orthorhombic BaTi4O9 in Pmmn
functional: r2SCAN0
electronic permittivity: 4.51

2H-SnS2
functional: revPBE+D3
electronic permittivity: 8.63
experiment: electronic permittivity 5.7 (along c, infrared reflectivity)

double perovskite Sr2YbNbO6
functional: hybrid DFT (HSE06)
electronic permittivity: 4.05

fergusonite LaNbO4 in C2/c
functional: RPBE
electronic permittivity: 4.51

orthorhombic BaNiF4 in Cmc21
functional: DFT (LDA)
electronic permittivity: 4.05

sillenite-type Bi12GeO20, single point on the r2SCAN geometry
functional: DFT (PBEsol)
remark: on the structure from r²SCAN
electronic permittivity: 6.29

rock salt NaCl in Fm-3m
functional: DFT (PBE)
electronic permittivity: 2.48
experiment: electronic permittivity 2.2

CdI2-type CoBr2
functional: HSE06+D3
remark: D3 may have made this false
electronic permittivity: 4.14

alpha-Al2O3
functional: HSE06+D3
electronic permittivity: 3.03
experiment: electronic permittivity 3.071 (sapphire, single crystal, extrapolated from visible refractive index, refractive index dispersion)

calcite CaCO3
functional: DFT (PBE)
electronic permittivity: 2.72
experiment: electronic permittivity 2.17 (along c, infrared reflectance)

scheelite-type CaMoO4
functional: B3LYP
electronic permittivity: 3.46

CaGa2O4 in Pna21
functional: BLYP
electronic permittivity: 3.47

melilite-type Ca2ZnSi2O7
functional: r2SCAN0
electronic permittivity: 2.68

orthorhombic BaDy2CuO5 in Pnma
functional: DFT (PBE)
electronic permittivity: 6.46

wurtzite ZnS in P63mc
functional: hybrid DFT (HSE06)
electronic permittivity: 5.09
experiment: ZnS (phase not stated): electronic permittivity 5.1

tetragonal NiTa2O6 in P42/mnm
functional: PBE+U
electronic permittivity: 5.53

rock-salt RbBr in Fm-3m
functional: DFT (LDA)
electronic permittivity: 2.73
experiment: electronic permittivity 2.33 (rock-salt, square of optical refractive index)

CaSi2B2O8 in Pnma
functional: r2SCANh
electronic permittivity: 2.64

ZnCr2O4 in Fd-3m
functional: DFT (PBEsol)
electronic permittivity: 6.42

perovskite PrScO3
functional: HSE06+D3
electronic permittivity: 4.28

X2-Y2SiO5 in C2/c, single point on the r2SCAN geometry
functional: r2SCAN with independent particles and HSE06's gap
electronic permittivity: 3.15
experiment: electronic permittivity 3.11 (least principal value, infrared generalized ellipsometry)

alpha-SnSe
functional: r2SCANh
electronic permittivity: 12.0
experiment: electronic permittivity 18 (single crystal, along b, 295 K, far-infrared reflectance)

B1 BaS
functional: DFT (LDA)
electronic permittivity: 5.13
experiment: electronic permittivity 4.5 (rock-salt)

orthoferrite TmFeO3
functional: revPBE+D3
electronic permittivity: 11.6